Simulation summary

With r2SCAN, we obtain for a nanosheet of hexagonal WSTe [P6_3mc, #186] (1L) (remark: doubtful) a CBM depth below vacuum of 3.00 eV.
Calculations on a sheet of Sn3S2Se4 [Cm] (2 layers) with r2SCAN+D3(BJ) (remark: doubtful) yield a CBM depth below vacuum of 5.18 eV.
With PBE+D3(BJ), we obtain for a sheet of Ti2N2ClBr [R3m] (2 layers) (remark: doubtful) a CBM depth below vacuum of 5.16 eV.
Calculations on the (100) face of orthorhombic GaAl2PAs2 [Imm2, #44] (thickness t = 8.0 Å) with LAK yield a CBM depth below vacuum of 3.96 eV.
When RbCl (Fm-3m) is measured, the electron affinity is 0.5 eV (film, photoelectric yield with synchrotron radiation). Calculations on the (001) face of B1 RbCl (thickness t = 16.4 Å) with LDA yield a CBM depth below vacuum of 1.70 eV.
With optB86b-vdW, we obtain for the (11-20) face of rhombohedral PbCdSSe [R3m, #160] (thickness t = 6.1 Å) a CBM depth below vacuum of 3.28 eV.
With r2SCAN+D3(BJ), we obtain for a nanosheet of trigonal GeSSe [P3m1, #156] (1L) (remark: doubtful) a CBM depth below vacuum of 5.87 eV.
Calculations on the (111) surface of diamond cubic Si [Fd-3m] (15.7 Å film, hydrogen-capped) with LAK yield a CBM depth below vacuum of 3.54 eV.
With r2SCAN+D3(BJ), we obtain for a nanosheet of rhombohedral ordered MoSe1.75S0.25 [R3m, #160] (2-layer-thick film) (remark: doubtful) a CBM depth below vacuum of 3.96 eV.
With r2SCAN+rVV10, we obtain for a nanosheet of rhombohedral ZrNCl [R-3m, #166] (2-layer-thick film) a CBM depth below vacuum of 4.74 eV.
Calculations on a nanosheet of rhombohedral GaS [R-3m, #166] (1L) with r2SCAN+rVV10 yield a CBM depth below vacuum of 3.63 eV.
Calculations on a nanosheet of hexagonal ordered In0.5Ga0.5Te [P6_3mc, #186] (3-layer-thick film) with HSE03 (remark: doubtful) yield a CBM depth below vacuum of 3.99 eV.
Calculations on a nanosheet of Bi2As4Se2Te7 with PBE (remark: doubtful) yield a CBM depth below vacuum of 4.56 eV.
With PBEsol, we obtain for the (001) face of beta-InGaO3 (thickness t = 11.8 Å) a CBM depth below vacuum of 5.99 eV.
Calculations on a nanosheet of monoclinic GeP (2-layer-thick film) with rev-vdW-DF2 yield a CBM depth below vacuum of 4.40 eV.
With PBE, we obtain for a nanosheet of CrOCl a CBM depth below vacuum of 5.02 eV.